[PBE] TiMo7 in P2/m: volume = 15.8 Å³/atom
[LDA] L10 NiCu in P4/mmm, -1.6% biaxial strain in the (001) plane: volume = 10.4 Å³/atom
[PBE+D3(BJ)] MoCrO6 in Pm: volume = 14.8 Å³/atom
[PBEsol] InAl3Se6 in Cm: volume = 23.3 Å³/atom
[SevenNet-l3i5 (machine-learned potential)] Ag3Sn in P-6m2, at 7.5 GPa: volume = 18.7 Å³/atom; vs observed: Ag3Sn (Pmmn) at ambient pressure: volume = 18.49 Å³/atom (diffraction)
[LDA] CsRb in P4/mmm, +3% biaxial strain in the (100) plane: volume = 93.3 Å³/atom
[SevenNet-0 (machine-learned potential)] Ba3SrZr2Sn2O12 in I4mm: volume = 14.9 Å³/atom
[PBE] PtNi3CuAl3 in P4mm: volume = 12.5 Å³/atom
[PBE] Mn3Co3Pt2 in P-4m2, +0.5% uniaxial strain along [001]: volume = 13.0 Å³/atom
[PBE] NiCr2Se4 in Fd-3m (remark: doubtful): volume = 19.5 Å³/atom
[GFN1-xTB (tight binding)] Si2CGe in Cm, (010) biaxial strain, ε = -2.4%: volume = 15.7 Å³/atom
[SevenNet-0 (machine-learned potential)] HfSnO4 in P-4m2: volume = 11.7 Å³/atom
[PBE] TiGe2O6 in C2: volume = 15.8 Å³/atom
[PBE] B2 ScRu in Pm-3m, (111) biaxial strain, ε = +2%: volume = 16.9 Å³/atom; vs observed: unstrained ScRu (Pm-3m): volume = 16.43 Å³/atom (diffraction)
[PBEsol] Y2InGaO6 in P-6m2: volume = 13.2 Å³/atom
[PBE] TaRuS4 in P21/c: volume = 17.0 Å³/atom